Experiment gives LiCl (Fm-3m) a density of 2.07 g/cm³ (theoretical density) and a cohesive energy of 165.2 kcal/mol.
Q: What does r2SCAN+rVV10 give for wurtzite LiCl?
A: The ρ is 1.75 g/cc, the E$_{compound}$ − E$_{competing}$ phases is 19 meV/atom and the atomisation energy per atom is 3.57 eV/atom.

Q: What does r2SCAN+rVV10 give for Ca$_2$H$_3$Br (space group R$\bar{3}$m)?
A: The net spin moment is 0.0 μB/atom.

Q: What does PBEsol give for Ni$_3$P (space group R3)?
A: The net spin moment is 0.0 μB/atom.

Task: estimate the r2SCAN result for PtSbS (space group Pca21).
Answer: net spin moment 0.0 μB/atom

Task: estimate the r2SCAN result for LuY2C6 (space group I4/mmm).
Answer: enthalpy of formation -0.3 eV/atom

Q: What does an optimally tuned hybrid (PBE-based) give for BaBr$_2$F (space group C2/m)?
A: The optimally tuned short-range exact-exchange fraction is 45.7 % and the spatial spread of the Wannier orbital on which the hybrid functional is tuned is 4.39 Å².

Task: estimate the HSE06 result for AgPbO2 (space group C2/m).
Answer: calculated lowest direct bandgap 1.49 eV

Task: estimate the r2SCAN result for Ca$_3$Zn$_6$Ga$_5$ (space group Immm).
Answer: net spin moment 0.0 μB/atom

Q: What does r2SCAN give for LiSrAlF6 (space group P-31c)?
A: The V/N is 13 A^3/atom.

Task: estimate the r2SCAN result for La$_2$O(CN$_2$)$_2$ (space group C2/c).
Answer: net spin moment 0.0 μB/atom

Q: What does PBEsol give for Mo$_5$GaGe$_2$ (space group I4/mcm)?
A: The average linear CTE at room temperature from full quasi-harmonic PBEsol calculations is 7.8 10⁻⁶/K and the fraction of the positive thermal expansion canceled by negative-Grüneisen modes at room temperature (PBEsol) is 0.0 %.

Q: What does r2SCAN+rVV10 give for Sr$_3$(BO$_3$)$_2$ (space group R$\bar{3}$c)?
A: The ρ is 4.33 g/cc, the E$_{compound}$ − E$_{competing}$ phases is -87 meV/atom and the atomisation energy per atom is 6.38 eV/atom.

Task: estimate the PBEsol result for LaBiNb$_2$O$_8$ (space group C2).
Answer: ρ 6.90 g/cc

Q: What does r2SCAN give for Rb2Pd2PbSn (space group Pm)?
A: The lowest principal value of ρ$_e$-ph at room temperature from the r2SCAN functional is 40.60 micro-ohm cm, the ρ$_{max}$/ρ$_{min}$ over crystal directions in r2SCAN is 124.64, the phonon contribution to the resistivity at 77 K (Ziman formula, r2SCAN meta-GGA) is 21.47 micro-ohm cm, the phonon-limited (1/ρ)(dρ/dT) at room temperature from r2SCAN is 0.336 % per K, the electron transport lifetime τ$_{tr}$ at room temperature (Drude model, r2SCAN) is 6.6 fs and the Drude plasma frequency calculated with r2SCAN is 2.91 eV.

Q: What does r2SCAN+D4 with independent particles and HSE06's gap, where absorption reaches 1 per μm give for HfTi$_2$Se$_2$S$_4$ (space group Cm) (gap: HSE06, wavelength: 1350, thickness: 500) (remark: by direct transitions alone, 0.22 eV above the indirect gap)?
A: The photon energy at α = 1 × 10⁴ cm⁻¹ is 0.86 eV.

Task: estimate the r2SCAN+rVV10 result for RbSe (space group P-62m).
Answer: enthalpy of formation -1.1 eV/atom

Task: estimate the r2SCAN+rVV10 result for ordered PbZr$_{0.5}$Ti$_{0.5}$O$_3$ (space group P4mm).
Answer: net spin moment 0.0 μB/atom

Task: estimate the r2SCAN result for Sr$_2$Mg$_2$Rh (space group P4/nmm).
Answer: average C$_{abs}$/V of a small sphere in water (λ = 700–1350 nm) 7.7 μm² per μm³ and average C$_{abs}$/V of a small sphere in water (λ = 400–700 nm) 48.5 μm² per μm³

Q: What does r2SCAN+rVV10 give for Zr$_2$TiN$_4$ (space group R$\bar{3}$m)?
A: The calculated E$_g$ is 0.1 eV.

Task: estimate the phonons alone in PBEsol, at 300 K result for NiIrBe$_2$ (space group Fm$\bar{3}$m).
Answer: electron MFP at room temperature 27.9 nm

Q: What does isotropic Eliashberg theory in PBEsol give for La$_5$Mg (space group R32)?
A: The superconducting transition temperature from isotropic Eliashberg theory is 5.5 K.

Q: What does linear response in r2SCAN give for NaCuH3 (space group I4/mmm)?
A: The λ$_{ep}$ is 0.48.

Task: estimate the vdW-DF-cx result for ThAlSiC$_2$ (space group P3m1).
Answer: enthalpy of formation -0.2 eV/atom

Task: estimate the r2SCAN+rVV10 result for CsCd$_2$Sb$_2$ (space group I4/mmm).
Answer: V/N 34 A^3/atom

Task: estimate the r2SCAN, from the optical spectrum result for Mg$_4$In$_4$Sn (space group I4/mmm).
Answer: conduction-electron plasma energy 7.83 eV

As measured, AuZn (Pm-3m) has a volume of 15.58 Å³/atom (diffraction).
Q: What does PBEsol, at 300 K with vibrations give for β′-AuZn?
A: The PBEsol volume at room temperature including vibrational effects is 15.64 A^3/atom.

Experimentally, SiS2 (Ibam) has a formation enthalpy of -250.6 kJ/mol (298 K).
Q: What does r2SCAN+D3 give for SiS$_2$ (space group I4/mcm)?
A: The enthalpy of formation is -0.7 eV/atom.

Task: estimate the r2SCAN+rVV10 result for LaBC (space group C2/m).
Answer: enthalpy of formation -0.5 eV/atom

Q: What does anisotropic Eliashberg theory in PBEsol give for ReTc$_3$ (space group P6$_3$/mmc)?
A: The critical temperature within the anisotropic Migdal–Eliashberg formalism is 9.0 K.

Task: estimate the HSE06 result for Li2CdGeO4 (space group I-4).
Answer: calculated E$_g$ 4.1 eV

When NbO2F (Pm-3m) is measured, the density is 4 g/cm³.
Q: What does r2SCAN give for NbO$_2$F (space group Cmmm)?
A: The ρ is 3.55 g/cc and the atomisation energy per atom is 6.23 eV/atom.

Task: estimate the HSE06 result for PtRhSeBr$_5$ (space group P$\bar{1}$).
Answer: calculated E$_g$ 1.8 eV